Formula & Space group & System & Method & Result & observed \\
\hline
Ba5SrFe4Ga2Si3O21 & P2 & - & r²SCAN+U & crystal density 4.64 g/cm³ & - \\
Ta$_2$WMo$_3$N$_2$ & P4mm, no. 99 & spin-orbit: if heavy & the Boltzmann equation for a metal (on r²SCAN's electron-phonon coupling, with PBEsol's spin-orbit correction) & ρ$_{ph}$(300 K) from r2SCAN with any SOC correction 13.64 micro-ohm cm; phonon-limited resistivity along the most conductive direction at room temperature 9.67 micro-ohm cm; ratio of the resistivity along the least conductive direction to that along the most conductive 7.90; electron mean free path λ at room temperature (r2SCAN, with any SOC correction) 18.9 nm; Drude relaxation time at room temperature (r2SCAN, with any spin-orbit correction) 16.9 fs; r2SCAN square-wire resistivity ρ (w = 8 nm, T = 300 K, any SOC correction included) 28.2 micro-ohm cm & - \\
Li$_2$Sr$_5$Ca$_{10}$Si$_4$S$_{18}$ & R$\bar{3}$m, no. 166 & - & r²SCAN+rVV10 & bulk modulus K 60 GPa & - \\
IrSiP & Pmn2$_1$, no. 31 & - & r2SCAN meta-GGA & V/N 15.2 Å^3/atom & - \\
Ni$_2$RhIr$_2$ & Cmcm, no. 63 & - & r²SCAN, from the optical spectrum & plasma frequency of the Drude term 4.08 eV & - \\
Mg$_2$HgAs$_2$ & I4$_1$/acd, no. 142 & (110)-oriented surface & r2SCAN meta-GGA & surface energy per unit area 0.54 J/m² & - \\
Li$_3$Mg$_3$Pd$_3$Si$_2$P & Imm2, no. 44 & - & r2SCAN meta-GGA & V/N 14.2 Å^3/atom & - \\
BaLa4Si3O13 & P21/m & (110) surface & r2SCAN meta-GGA & surface energy per unit area 0.90 J/m² & - \\
HfSnO$_3$ & R$\bar{3}$, no. 148 & - & r2SCAN meta-GGA & V/N 18.0 Å^3/atom & - \\
Ta4NbRe3 & P4/mmm & - & DFT (PBEsol) & calculated energy band gap 0.00 eV & - \\
Na$_2$SrMg$_2$Ge$_2$ & R$\bar{3}$m, no. 166 & - & r2SCAN meta-GGA & calculated Kane energy at the minimum direct band gap 4.44 eV & - \\
AgZn$_2$AlSe$_4$ & I$\bar{4}$2m, no. 121 & - & r2SCAN meta-GGA & crystal density 5.10 g/cm³; energy relative to the most stable decomposition products 10 meV atom⁻¹; energy of cohesion 3.22 eV per atom & - \\
LiMoOCl$_2$F$_3$ & P$\bar{1}$, no. 2 & - & rev-vdW-DF2 & formation enthalpy -2.17 eV per atom & - \\
MgBeTi$_2$V$_2$O$_8$ & C222$_1$, no. 20 & - & r²SCANh & calculated energy band gap 2.01 eV & - \\
Mg$_3$B$_4$O & R$\bar{3}$m, no. 166 & spin-orbit: if heavy & isotropic Eliashberg theory in r²SCAN & isotropic Migdal–Eliashberg critical temperature 14.8 K & - \\
BeAl$_2$SiAs$_4$ & I$\bar{4}$2m, no. 121 & (211)-oriented surface & r2SCAN meta-GGA & surface energy per unit area 0.96 J/m² & - \\
PdPt$_2$Ga$_6$ & P$\bar{3}$m1, no. 164 & - & r2SCAN meta-GGA & magnetic moment per atom 0.00 Bohr magnetons per atom & - \\
Cu$_2$Re$_3$O$_9$ & P6/mmm, no. 191 & - & r2SCAN meta-GGA & crystal density 7.32 g/cm³; energy relative to the most stable decomposition products 335 meV atom⁻¹; energy of cohesion 5.18 eV per atom; DOS(E$_F$) 0.31 per eV per atom & - \\
Er$_3$Fe$_2$C$_3$ & Pnma, no. 62 & (101)-oriented surface & r2SCAN meta-GGA & surface energy per unit area 1.38 J/m² & - \\
bismuth niobate & Pnna, no. 52 & - & HSE06 hybrid DFT & phonon thermal conductivity along a at room temperature from the BTE with HSE06 force constants 3.30 W/m-K; lattice thermal conductivity along the b axis at room temperature from the Boltzmann transport equation with HSE06 2.90 W/m-K; κ$_L$ along c at room temperature (HSE06, phonon BTE) 2.50 W/m-K; Λ at κ$_{cum}$/κ$_L$ = 0.5 (HSE06 phonon BTE, 300 K) 8.0 nm; isotopically pure mean κ$_L$ at room temperature (HSE06, BTE) 2.91 W/m-K; τ$_{4ph}$⁻¹/τ$_{tot}$⁻¹ for heat-carrying phonons at room temperature (HSE06, Boltzmann equation) 12.3 % & - \\
wurtzite aluminum antimonide & - & - & HSE06 hybrid DFT & V/N 29.4 Å^3/atom & AlSb (F-43m): volume 28.86 Å³/atom (diffraction) \\
SiSF$_8$ & R3m, no. 160 & - & r²SCAN+rVV10 & crystal density 2.47 g/cm³; energy relative to the most stable decomposition products 72 meV atom⁻¹; energy of cohesion 4.04 eV per atom & - \\
Cs3Fe4Co2As6 & Immm & - & r2SCAN meta-GGA & formation enthalpy -0.37 eV per atom & - \\
Be$_2$PH & P2$_1$/m, no. 11 & - & r²SCAN+rVV10 & bulk modulus K 61 GPa & - \\